At the r²SCAN level, tetragonal ThOs4B4 [P42/n] shows an atomic volume of 13 Å³ per atom. According to r²SCAN+U, orthorhombic CaCuCoF7 [Imma] has an atomic volume of 13 Å³ per atom. At the r²SCAN level, orthorhombic Mn2Pd [Cmcm] shows an atomic volume of 15 Å³ per atom. According to HSE06, monoclinic NiScRhO5 [P21/c] has an atomic volume of 11 Å³ per atom. At the r²SCAN+rVV10 level, orthorhombic VFe6Ir2Ga3 [Imm2] shows an atomic volume of 13 Å³ per atom. At the r²SCAN level, B2 ScCu [Pm-3m] shows an atomic volume of 17 Å³ per atom. In the lab, it shows a volume of 17.26 Å³/atom (diffraction). According to r²SCAN, tetragonal KCu2Ni2S3 [P4mm] has an atomic volume of 17 Å³ per atom. At the r²SCAN level, monoclinic Ca2AlVO6 [P21] shows an atomic volume of 10 Å³ per atom. According to r²SCAN, Ni3Ga2Ge [P-6m2] has an atomic volume of 14 Å³ per atom. According to r²SCAN+U, triclinic Ni2WO6 [P-1] has an atomic volume of 11 Å³ per atom. According to r²SCAN, monoclinic LaCuZrN2 [Pm] has an atomic volume of 14 Å³ per atom. At the r²SCAN+U level, rhombohedral CoRh3O6 [R3m] shows an atomic volume of 11 Å³ per atom. At the r²SCAN level, trigonal VSi6C6HS2 [P3m1] shows an atomic volume of 12 Å³ per atom. At the r²SCAN level, GdIn3O6 [P21/c] shows an atomic volume of 13 Å³ per atom. According to r²SCAN+rVV10, trigonal CsInZr6F26 [P3m1] has an atomic volume of 15 Å³ per atom. At the r²SCAN+rVV10 level, SbS2 [C2/m] shows an atomic volume of 24 Å³ per atom. At the r²SCAN level, BaPt2O5 [P-1] shows an atomic volume of 16 Å³ per atom. According to r²SCAN, monoclinic TiBN2 [C2] has an atomic volume of 10 Å³ per atom. According to r²SCAN, TcFeRuSi [F-43m] has an atomic volume of 13 Å³ per atom. According to r²SCAN, tetragonal Sc2MoN4 [P4/nmm] has an atomic volume of 12 Å³ per atom. At the r²SCAN+rVV10 level, monoclinic Ca3Al2As4 [C2/c] shows an atomic volume of 24 Å³ per atom. At the r²SCAN level, monoclinic MgCdSi [Pm] shows an atomic volume of 21 Å³ per atom. At the r²SCAN+rVV10 level, hexagonal CdO [P63/mmc] shows an atomic volume of 15 Å³ per atom. As measured, CdO (Fm-3m) has a volume of 12.94 Å³/atom (diffraction). According to r²SCAN+rVV10, orthorhombic Zn3NiS5 [Pmn21] has an atomic volume of 18 Å³ per atom. According to PBEsol, cubic Co6PdPt [Fm-3m] has an atomic volume of 12 Å³ per atom. At the r²SCAN level, monoclinic HfMnNiZn2Ge4 [Cm] shows an atomic volume of 18 Å³ per atom. According to r²SCAN+rVV10, trigonal Fe3Ni3Sb4 [P-3m1] has an atomic volume of 17 Å³ per atom. At the r²SCAN level, triclinic FeHf2ZrN5 [P1] shows an atomic volume of 12 Å³ per atom. At the PBEsol level, trigonal Ti5Mn4 [P-31m] shows an atomic volume of 13 Å³ per atom. According to r²SCAN, hexagonal Mg19SiN10S2 [P63/mmc] has an atomic volume of 14 Å³ per atom. According to HSE06, orthorhombic BiRuO4 [Cmcm] has an atomic volume of 13 Å³ per atom. At the r²SCAN level, YFeO3 [R3m] shows an atomic volume of 13 Å³ per atom. Experimentally, YFeO3 (Pnma) has a volume of 11.19 Å³/atom (diffraction).